Simulation summary

Y₂NiGaGe₅ (Amm2, no. 38) by r2SCAN -> r2SCAN Fermi-surface spread of the superconducting gap Δk, including any spin-orbit correction 65 %, London penetration depth λL in the clean limit 59 nm, intrinsic coherence length ξ0 (r²SCAN, SOC-corrected where applicable) 223 nm, λ⟨ω²⟩ (r2SCAN, with any SOC correction) 148 meV², α²F-weighted log-average phonon energy from r2SCAN, including any correction for SOC 13.2 meV
Tl₂HgSiSe₄ (I-42m, no. 121), gap: own, wavelength: 589, thickness: 500 by r2SCAN -> calculated energy of the absorption threshold above the fundamental gap 0.57 eV, calculated Kane parameter Ep for the transition across the lowest direct bandgap 0.00 eV, index of refraction at 589 nm 3.32, Δn(589 nm) 0.009
zinc-blende GaP (F-43m), temperature: 300, grain: 1 by r2SCAN -> lattice thermal conductivity along the most conductive direction at 300 K (BTE, r2SCAN) 101.93 W/m·K, isotropic average of the lattice thermal conductivity tensor at 300 K without isotopic disorder (phonon Boltzmann equation, r2SCAN meta-GGA) 112.82 W/m·K, τ_4ph⁻¹/τ_tot⁻¹ for heat-carrying modes (r2SCAN-BTE, T = 300 K) 14.9 %, κ-weighted median phonon MFP (r2SCAN, BTE, 300 K) 730.3 nm, aa component of the lattice thermal conductivity tensor at 300 K (BTE with r2SCAN force constants) 101.93 W/m·K, phonon thermal conductivity along b at 300 K from r²SCAN Boltzmann transport calculations 101.93 W/m·K; vs expt.: thermal conductivity 100 W/(m K) (300 K)
TlYTe₄ (P4/nbm, no. 125) by HSE06 -> κph(300 K) along a from HSE06 Boltzmann transport calculations 0.75 W/m·K, lattice thermal conductivity κb at 300 K from HSE06 BTE calculations 0.75 W/m·K, c-axis κl at T = 300 K obtained by solving the BTE at the HSE06 level 0.22 W/m·K, Λ50 at 300 K (phonon BTE, HSE06) 5.7 nm, direction-averaged LTC in the isotopically pure limit at 300 K (phonon BTE at the HSE06 level) 0.58 W/m·K, 4-phonon scattering normalised by total scattering for heat-transporting modes at 300 K (phonon Boltzmann equation, HSE06 hybrid DFT) 18.8 %
cubic Laves phase SrPd₂ by r2SCAN -> bulk modulus 91 GPa
TbCuOSe (P4/nmm, no. 129) by r2SCAN -> G 41 GPa, E-modulus 106 GPa
Sr3Al8 (Immm) by r2SCAN -> heat of formation -0.26 eV per atom
Ta₃GaSi (Pmc2₁, no. 26), spin-orbit: if heavy by the bands' velocities (r2SCAN, with PBEsol's spin-orbit correction) -> Drude plasma energy at the r2SCAN level, with any correction for the spin-orbit interaction 2.45 eV
CdBiSb (P1, no. 1) by Meep, on r2SCAN -> ER of the wire-grid polarizer (WGP) at 193 nm 7.4 dB, TM transmittance of the wire-grid polarizer at 193 nm 24 %
alpha-LiBi by r2SCAN+rVV10 -> atomic volume 23.5 A^3/atom
BaTeO4 (Pbcn), (110) surface by r2SCAN -> specific surface energy 0.65 J m⁻²
La4Sn2Sb (I-42d) by r2SCAN, with independent particles -> extinction coefficient k of the film at 193 nm 2.24, film refractive index at 193 nm 1.14
MgTiIn₂ (P4/mmm, no. 123), gap: HSE06 by r2SCAN, with independent particles -> absorber thickness for OD = 3 at λ = 193 nm 47 nm, film refractive index at 193 nm 0.62, extinction coefficient k of the film at 193 nm 2.45
orthorhombic chromium(III) vanadate (Cmcm, no. 63) by Meep, on r2SCAN+U with the gap of HSE06 -> ER of the wire-grid polarizer (WGP) at 248 nm 12.5 dB, TM transmittance of the wire-grid polarizer at 248 nm 64 %
LiMnTiO₄ (P4₃22, no. 95) by HSE06, on the structure from r2SCAN, of the electrons alone, at long wavelengths -> refractive index n 2.083, linear birefringence 0.161
Al₄SiO₈ (C2/m, no. 12) by r2SCAN -> lattice thermal conductivity along the most conductive direction at 300 K (BTE, r2SCAN) 41.43 W/m·K
SrCa₂P₂ (P-3m1, no. 164) by TASK -> calculated energy difference ΔEg between the smallest direct and fundamental band gaps in TASK 0.30 eV
Ag₂TeO₃ (silver(I) tellurite) (P2₁/c, no. 14) by HSE06 -> calculated energy band gap 3.28 eV
Ca₃Ga₂P₄ (C2/c, no. 15) by Boltzmann equation in the hybrid HSE06 -> proportion of lattice thermal conductivity due to interband phonon tunnelling at 300 K (Boltzmann transport, HSE06) 14.81 %, HSE06 Boltzmann-transport lattice thermal conductivity anisotropy (highest/lowest direction) at 300 K 1.31, phonon thermal conductivity κph in the direction where it is lowest, from the Boltzmann equation with HSE06 at 300 K 1.63 W/m·K, mode-averaged relative phonon linewidth ⟨Γ/ω⟩ (HSE06 + BTE, 300 K) 2.92 %, average lattice thermal conductivity at 300 K (HSE06) 1.97 W/m·K
Th2(CN2)N2 (P-3m1) by r2SCAN -> heat of formation -1.47 eV per atom
TiV₂O₄ (Fd-3m, no. 227) by r2SCAN+U -> heat of formation -2.69 eV per atom
RbPt₂S₃ (R-3m, no. 166) by HSE06 -> heat of formation -0.83 eV per atom
GaSiTe (R-3m, no. 166) by an optimally tuned hybrid with spin-orbit coupling -> calculated energy band gap 1.29 eV
Zn₃In₂Te₆ (C2, no. 5) by r2SCAN+rVV10 -> atomic volume 31.5 A^3/atom
CaAl₂Se₂S₂ (R-3m, no. 166) by r2SCAN+rVV10, without spin-orbit coupling, over all directions -> effective mass of electrons 0.24 m0
Li₂ZnSnS₄ (Pc, no. 7) by r2SCAN -> ε∞ (r2SCAN) 4.68
Li₄YAs₂ (R-3m, no. 166) by r2SCAN -> net transport spin polarization along the majority-spin direction 0.00 %, minimum directional plasma frequency 3.03 eV, largest principal value of the plasma frequency tensor 3.40 eV, ρλ product 26.5 10⁻¹⁶ Ω m², resistivity × electron MFP, best axis 23.3 10⁻¹⁶ Ω m², worst-axis ρλ product 28.4 10⁻¹⁶ Ω m²
(102) KGaSb₄ surface (Pnma, no. 62) by r2SCAN+rVV10 (remark: perhaps lowered by a distortion) -> specific surface energy 0.57 J m⁻²
alarsite (aluminum orthoarsenate) by G0W0 from r2SCAN, with spin-orbit coupling where it matters, at 300 K -> G0W0 hole density-of-states effective mass 17.02 m0
Sc₂CoGe₂ (P4/mbm, no. 127) by r2SCAN -> ρ 5.74 g/cm^3, ΔE vs. competing phases 74 meV per atom, cohesive energy 4.80 eV per atom, electronic DOS g(EF) 0.46 per eV per atom
Y₄GeN₃ (P6₃/mmc, no. 194) by r2SCAN -> vF (rms) 6.87 10⁵ m/s, plasma frequency for light polarized along a 3.79 eV, plasma frequency along the b axis 3.79 eV, ħω_p,c 1.30 eV
Li₂Cd₅O₅ (Amm2, no. 38), temperature: 300, mass of: O, mass: 26.0 by Boltzmann equation in r2SCAN, with O's mass set to 26 (remark: without scattering by electrons; metallic, and in good metals electrons carry most of the heat; the lattice part leaves out scattering by electrons, so may be too high) -> r2SCAN Boltzmann-transport lattice thermal conductivity κ_lat at 300 K, averaged over x, y and z, with the mass of one element artificially changed 3.21 W/m·K, lattice thermal conductivity along the most conductive direction at 300 K (BTE, r2SCAN, atomic mass of one element changed) 4.21 W/m·K, smallest principal component of the lattice thermal conductivity tensor at 300 K from the Boltzmann transport equation with r²SCAN and a modified mass for one element 1.59 W/m·K, lattice thermal conductivity anisotropy κ_max/κ_min at 300 K with one element's mass changed (BTE, r2SCAN) 2.65, isotopically pure average lattice thermal conductivity at 300 K (r2SCAN, BTE, one element's mass changed) 3.24 W/m·K, κph,a (300 K, r2SCAN BTE, modified mass for one atomic species) 4.21 W/m·K